First-principles data

1. Ba2PbTiO6 [P4mm, no. 99]: HSE calculated smallest direct gap 2.546 eV
2. diniobium pentoxide [C2/m, no. 12]: PBE+U calculated smallest direct gap 2.745 eV; vs experiment: Nb2O5 (orthorhombic, Pbam): band gap 3.5 eV
3. Cs2CuScCl6 [P-3m1, no. 164], -1.5% biaxial strain in the (11-20) plane: GGA-PBEsol calculated smallest direct gap 1.702 eV
4. CaAl2ZrO6 [P4/mmm], on the lattice of SrAl2ZrO6: GW (G0W0 from PBE) calculated smallest direct gap 3.914 eV
5. K2PtCl6-type rubidium hexachlorotitanate(IV): GW (G0W0 from PBE) calculated smallest direct gap 4.951 eV
6. scandium orthoniobate [P-4m2, no. 115], at 10 GPa: RPBE calculated smallest direct gap 2.257 eV; vs experiment: ScNbO4 (monoclinic wolframite-type, P2/c) at ambient pressure: band gap 4.8 eV (powder, UV-vis diffuse reflectance)
7. CdSe [P63/mmc]: HSE calculated smallest direct gap 1.335 eV; vs experiment: CdSe (P63mc): band gap 1.74 eV (300 K)
8. YGa2AlN4 [Pm, no. 6], -2.4% biaxial strain in the (001) plane, other dimensions held: HSE06@PBE calculated smallest direct gap 3.653 eV